1. SiO2 (Cc), -4.5% uniaxial strain along [100]: PBEsol unit cell dimension a 4.856 Å, c-axis lattice parameter 8.454 Å, ρ_calc 2.201 g/cm^3, avg. NN distance rNN 1.617 Å, d_min(Si–first shell) 1.614 Å, maximum first-shell bond length around silicon 1.624 Å [expt.: SiO2 (Cc): a = 18.54, b = 4.99, c = 23.83 Å (X-ray diffraction, on the paper's own axes); unstrained SiO2 (low tridymite (monoclinic), Cc): density 2.26 g/cm³]
2. BaSrZr2O6 (Imm2, #44): mBJ me* 0.78 m0
3. calcium plumbate (Pbam, #55): PBE V/N 14 Å^3/atom [expt.: volume 13.73 Å³/atom (diffraction)]
4. HfSnS2Se2 (Pm), +2% uniaxial strain along [001], other dimensions held: PET-OMAD-S+D3(BJ) (machine-learned potential) strain energy per atom 2.874 meV per atom, uniaxial stress σ (positive in tension) 2.045 GPa